Computed values

When AuRhSe2 [P6_3/mmc, no. 194] (shear strain of +4.5% between the [0001] and [11-20] directions) is calculated with DFT (r2SCAN), the elastic strain energy is 1.745 meV atom⁻¹ and the σ_shear is 0.565 GPa.
When LaNiNb2O7Cl [P4/mmm] is calculated with PET-OMat-S (machine-learned potential), the lowest zone-center optical phonon frequency (negative if imaginary) is -90.58 cm⁻¹.
When unstrained HgO (Pnma) is measured, the band gap is 1.9 eV (powder). We ran HSE06@PBE on montroydite (HgO) (+1.5% strain along the [100] axis, no transverse cell relaxation) and found that its theoretical band-gap energy is 2.1 eV.
We ran PET-OMAD-S (machine-learned potential) on AlGaV2O8 [P-1] and found that its G_VRH is 87.41 GPa, its isotropic Young's modulus in the Voigt–Reuss–Hill (VRH) scheme is 221.3 GPa, its VRH Poisson's ratio is 0.266, its polycrystalline longitudinal sound velocity is 7.584 km/s, its S-wave velocity of the polycrystalline material is 4.285 km/s and its θD from the mean sound velocity is 670.1 K.
When NbIrCo [P6_3/mmc, no. 194] is calculated with SevenNet-l3i5 (machine-learned potential) (remark: without LO-TO splitting), the highest phonon wavenumber at q = 0 (without LO–TO splitting) is 236 cm⁻¹.
When CaWMnP2 [I-4m2, no. 119] (ε_[100] = -1%, uniaxial) is calculated with PET-OMat-S (machine-learned potential), the elastic strain energy is 0.069 meV atom⁻¹ and the stress along the uniaxial loading direction (positive for tension) is -0.209 GPa.
We ran DFT (r2SCAN) on FeCo3Ni4 [Immm, no. 71] (biaxial ε∥ = +1.6%, (100) plane) and found that its theoretical band-gap energy is 0.0 eV.
We ran PET-MAD-S 1.6 (machine-learned potential) on WC-type RuB (pressurized to 3 GPa) and found that its volume per atom is 10 Å³ per atom.